Calculations on SrPt4P6 (C2/c, monoclinic) with HSE06 yield a theoretical widest gap in the density of states around EF of 0.805 eV and a theoretical ε(lowest unoccupied) − ε(highest occupied) of 0.805 eV.
With HSE12s, we obtain for a free-standing 2D crystal of Ca2MnBr6 a theoretical widest gap in the density of states around EF of 5.409 eV, a theoretical ε(lowest unoccupied) − ε(highest occupied) of 5.409 eV and a largest on-site spin moment of 4.631 μ_B.
With PBEsol, we obtain for ordered RbSr0.5Ca0.5As (P-4m2, tetragonal) a theoretical widest gap in the density of states around EF of 1.055 eV and a theoretical ε(lowest unoccupied) − ε(highest occupied) of 1.055 eV.
With optPBE-vdW, we obtain for antifluorite dimagnesium carbide a theoretical widest gap in the density of states around EF of 0.856 eV and a theoretical ε(lowest unoccupied) − ε(highest occupied) of 0.856 eV.
Calculations on a neutral He interstitial in Cd3AsI3 (Pm) (28-atom cell) with HISS yield a theoretical widest gap in the density of states around EF of 2.145 eV and a theoretical ε(lowest unoccupied) − ε(highest occupied) of 2.145 eV.
With vdW-DF, we obtain for a neutral missing arsenic atom in ordered In0.5Ga0.5As0.5Sb0.5 (P2221, orthorhombic) (32-atom cell) a theoretical widest gap in the density of states around EF of 0.414 eV and a theoretical ε(lowest unoccupied) − ε(highest occupied) of 0.000 eV.
Calculations on a neutral lanthanum interstitial in La3SeO3 (R-3, rhombohedral) (28-atom cell) with HSE06 yield a theoretical widest gap in the density of states around EF of 2.102 eV, a theoretical ε(lowest unoccupied) − ε(highest occupied) of 0.000 eV, a net spin magnetic moment per cell of 1 μ_B and a largest on-site spin moment of 0.126 μ_B.
Calculations on a manganese-for-iron substitution in K2FeC4O4 (Fddd, orthorhombic) (1 in 4) with HSE06 yield a theoretical widest gap in the density of states around EF of 2.884 eV, a theoretical ε(lowest unoccupied) − ε(highest occupied) of 1.239 eV, a net spin magnetic moment per cell of 1 μ_B and a largest on-site spin moment of 0.045 μ_B.
With r2SCAN, we obtain for RaPo (Fm-3m) a theoretical widest gap in the density of states around EF of 2.073 eV and a theoretical ε(lowest unoccupied) − ε(highest occupied) of 2.073 eV.
Calculations on P substituting for S (site 3 of 4) in BaAl4S7 (Pmn21) (1 in 14) with HLE17 yield a theoretical widest gap in the density of states around EF of 1.813 eV and a theoretical ε(lowest unoccupied) − ε(highest occupied) of 1.813 eV.
Calculations on a silicon-for-carbon substitution in RbCrC2O6 (R-3, rhombohedral) (1 in 8) with HSE06 yield a theoretical widest gap in the density of states around EF of 4.509 eV, a theoretical ε(lowest unoccupied) − ε(highest occupied) of 4.509 eV, a net spin magnetic moment per cell of 12 μ_B and a largest on-site spin moment of 2.647 μ_B.
With HSE06, we obtain for a chlorine-for-oxygen substitution (5-fold site) in cadmium stannate (Cd2SnO4) (Pbam, orthorhombic) (1 in 16) a theoretical widest gap in the density of states around EF of 1.460 eV and a theoretical ε(lowest unoccupied) − ε(highest occupied) of 0.000 eV.
With r²SCAN+D3(BJ), we obtain for barium metasilicate (BaSiO3) (P212121, orthorhombic) a theoretical widest gap in the density of states around EF of 5.439 eV and a theoretical ε(lowest unoccupied) − ε(highest occupied) of 5.439 eV.
With r²SCAN+rVV10, we obtain for a chromium-for-tantalum substitution in wolframite-type gallium tantalate (1 in 8) (remark: doubtful) a theoretical widest gap in the density of states around EF of 0.978 eV. Experiment gives undoped GaTaO4 (P2/c) a band gap of 4.61 eV (powder, diffuse reflectance).
With HSE06, we obtain for neutral antisite gallium on the indium sublattice (site 1 of 4) in In2GaPAs2 (P3m1, trigonal) (48-atom cell) a theoretical widest gap in the density of states around EF of 0.523 eV and a theoretical ε(lowest unoccupied) − ε(highest occupied) of 0.523 eV.
Calculations on YZnAsO (R-3m) with DD-RSH-CAM yield a theoretical widest gap in the density of states around EF of 1.675 eV and a theoretical ε(lowest unoccupied) − ε(highest occupied) of 1.675 eV. Measurements on YZnAsO (P4/nmm) find a band gap of 1.9 eV (optical).
Calculations on strontium metaniobate (SrNb2O6) (C2/m, monoclinic) with DD-PBE0 yield a theoretical widest gap in the density of states around EF of 5.871 eV and a theoretical ε(lowest unoccupied) − ε(highest occupied) of 5.871 eV. In the lab, SrNb2O6 (P21/c) shows a band gap of 4.18 eV (powder, UV-vis diffuse reflectance absorption edge).
With HSE06, we obtain for a cesium-for-barium substitution in scheelite-type barium tungstate (1 in 4) a theoretical widest gap in the density of states around EF of 5.396 eV, a theoretical ε(lowest unoccupied) − ε(highest occupied) of 0.476 eV, a net spin magnetic moment per cell of 1 μ_B and a largest on-site spin moment of 0.253 μ_B.
Calculations on Cu2CdGeTe4 (I-42m) with HSE12s (remark: doubtful) yield a theoretical widest gap in the density of states around EF of 0.741 eV.
With TASK, we obtain for neutral antisite tellurium on the cadmium sublattice (site 3 of 5) in ordered CdS0.2Te0.8 (Cm, monoclinic) (30-atom cell) a theoretical widest gap in the density of states around EF of 1.539 eV and a theoretical ε(lowest unoccupied) − ε(highest occupied) of 1.539 eV.
With r²SCANh, we obtain for AgIn3P2Se2 (P-4m2, tetragonal) a theoretical widest gap in the density of states around EF of 1.011 eV and a theoretical ε(lowest unoccupied) − ε(highest occupied) of 1.011 eV.
Calculations on a neutral oxygen interstitial in Y2VAsO8 (I-4m2, tetragonal) (36-atom cell) with PBEsol yield a theoretical widest gap in the density of states around EF of 2.749 eV and a theoretical ε(lowest unoccupied) − ε(highest occupied) of 2.749 eV.
Calculations on a lead-for-zinc substitution in chalcopyrite zinc silicon arsenide (1 in 10) with DD-RSH-CAM+SOC yield a theoretical widest gap in the density of states around EF of 0.772 eV and a theoretical ε(lowest unoccupied) − ε(highest occupied) of 0.692 eV. Experiment gives undoped ZnSiAs2 (I-42d) a band gap of 1.7 eV.
Calculations on an antimony-for-mercury substitution in Mg2HgS3 (Fdd2, orthorhombic) (1 in 4) with r2SCAN yield a theoretical widest gap in the density of states around EF of 0.856 eV and a theoretical ε(lowest unoccupied) − ε(highest occupied) of 0.856 eV.
Calculations on a neutral zinc interstitial in CdZn5Te6 (P3m1, trigonal) (36-atom cell) with HSE06 yield a theoretical widest gap in the density of states around EF of 1.238 eV and a theoretical ε(lowest unoccupied) − ε(highest occupied) of 1.238 eV.
Calculations on La2ScFeO6 (P-1, triclinic) with HSE06 (remark: not the ground state) yield a theoretical widest gap in the density of states around EF of 3.374 eV, a theoretical ε(lowest unoccupied) − ε(highest occupied) of 3.374 eV and a largest on-site spin moment of 4.170 μ_B.
Calculations on a neutral missing selenium atom in Li2MnSnSe4 (I-4, tetragonal) (32-atom cell) with DD-r²SCANH yield a theoretical widest gap in the density of states around EF of 2.493 eV, a theoretical ε(lowest unoccupied) − ε(highest occupied) of 2.493 eV, a net spin magnetic moment per cell of 0.000 μ_B and a largest on-site spin moment of 4.538 μ_B. As measured, undoped Li2MnSnSe4 (orthorhombic) has a band gap of 2.03 eV.
With HSE06, we obtain for CaAsSe3 (P1, triclinic) a theoretical widest gap in the density of states around EF of 1.894 eV and a theoretical ε(lowest unoccupied) − ε(highest occupied) of 1.894 eV.
Calculations on an oxygen-for-nitrogen substitution (site 2 of 3) in Mg3CrN4 (Pmn21, orthorhombic) (1 in 16) with HSE06 yield a theoretical widest gap in the density of states around EF of 2.020 eV, a theoretical ε(lowest unoccupied) − ε(highest occupied) of 2.020 eV, a net spin magnetic moment per cell of 1 μ_B and a largest on-site spin moment of 0.875 μ_B.
Calculations on Ti substituting for Ga in LiZn2GaSe4 (I-42m) (1 in 4) with N12 yield a theoretical widest gap in the density of states around EF of 1.472 eV and a theoretical ε(lowest unoccupied) − ε(highest occupied) of 0.000 eV.
With HSE06, we obtain for ordered Sn0.2Ge0.8S0.4Se0.6 (R3m, rhombohedral) a theoretical widest gap in the density of states around EF of 0.343 eV and a theoretical ε(lowest unoccupied) − ε(highest occupied) of 0.343 eV.
With HISS, we obtain for an iodine-for-sulfur substitution in Ag4TeO4S (P213, cubic) (1 in 4) (remark: doubtful) a theoretical widest gap in the density of states around EF of 1.284 eV.